CrB-type nickel monoboride
functional: r²SCAN
ρ(300 K): 9.7 micro-ohm cm
lab value: resistivity 50 μΩ cm (295 K)

Zr6PdBi2 (P-62m)
functional: r²SCAN
ρ(300 K): 52.0 micro-ohm cm

RuLaGe (P4/nmm)
functional: r²SCAN
ρ(300 K): 69.6 micro-ohm cm

In<sub>2</sub>AuSr (Cmcm)
functional: r²SCAN
ρ(300 K): 23.0 micro-ohm cm

ThLaB<sub>2</sub>N<sub>2</sub> (Amm2)
functional: GGA-PBEsol
ρ(300 K): 10.8 micro-ohm cm

In<sub>2</sub>Ni<sub>3</sub>S<sub>2</sub> (R-3m)
functional: r²SCAN
ρ(300 K): 25.3 micro-ohm cm

CaMg2 (P63/mmc)
functional: GGA-PBEsol
ρ(300 K): 11.1 micro-ohm cm

Ir<sub>2</sub>LiGe (Fm-3m)
functional: GGA-PBEsol
ρ(300 K): 2.9 micro-ohm cm

Th2Mo2C3 (C2/m)
functional: r²SCAN
ρ(300 K): 42.8 micro-ohm cm

Zn<sub>2</sub>Ni<sub>3</sub>Ca (Cmmm)
functional: r²SCAN
ρ(300 K): 13.1 micro-ohm cm

NbPbSe<sub>2</sub> (P-6m2)
functional: r²SCAN
ρ(300 K): 50.2 micro-ohm cm

ReBe4Si (F-43m)
functional: GGA-PBEsol
ρ(300 K): 23.4 micro-ohm cm

Cu3Au-type Ir<sub>3</sub>Zr
functional: GGA-PBEsol
ρ(300 K): 10.2 micro-ohm cm

hafnium tin carbide MAX phase (P6<sub>3</sub>/mmc)
functional: GGA-PBEsol
ρ(300 K): 14.7 micro-ohm cm

hexagonal osmium monoboride
functional: GGA-PBEsol
ρ(300 K): 7.6 micro-ohm cm

TcSi (P-6m2)
functional: GGA-PBEsol
ρ(300 K): 15.2 micro-ohm cm